compound	space group	case	method	computed band gap [eV]	measured
Li4 O1 S3 Zr1	Cmc2_1	-	HSE06@PBE	3.8	-
Nb3Si	I-4	-	PBE	0.0	Nb3Si (phase not stated): band gap = 0 eV (a metal, no gap)
defect chalcopyrite HgIn2Te4	I-4	-	LAK	1.1	band gap = 0.86 eV (defect chalcopyrite (uncertain), 298 K)
O2 Sn1	Fd-3m	-	GW (G0W0@PBEsol)	3.7	O2 Sn1 (rutile, P42/mnm): band gap = 3.6 eV (single crystal)
Nb1 O4 Y1	P-4m2	at 3 GPa	LDA	1.7	Nb1 O4 Y1 (C2/c) at ambient pressure: optical gap = 4.3 eV (luminescence excitation spectrum)
C1 Te1 Zr2	P6_3/mmc	-	AM05	0.0	-
phenacite-type Ge3N4	-	(0001) plane strained biaxially by +0.75%	HSE06@PBE	3.4	-
Ruddlesden–Popper KLaTiO4	-	-	HSE06	4.0	band gap = 4.09 eV (powder)
Nb1 O6 Zr2	I4/mmm	(110) plane strained biaxially by +1.2%	PBEsol	0.0	-
Na2 Nb1 O6 Ta1	P4/mmm	sheared by +1.12% between the [001] and [100] axes	PBEsol	1.7	-
rock-salt AgCl	-	initially P21/m	HSE06@PBE	2.4	band gap = 3.2 eV (rock-salt, 300 K, indirect)
M'-LuTaO4	P2/c	-	PBE	4.1	-
Hf2 Se6 Sn1	Immm	-	r2SCAN	0.0	-
La2 Lu1 O6 Sc1	Pm	-	PBE	3.7	-
cubic SrTiO3	-	(001) plane strained biaxially by +0.8%	GW (G0W0@PBE)	3.1	unstrained SrTiO3 (cubic perovskite, Pm-3m): band gap = 3.3 eV (indirect, approximate)
Cd1 Pb5 Te6	C2/m	+1.5% [010] uniaxial strain	HSEsol	1.1	-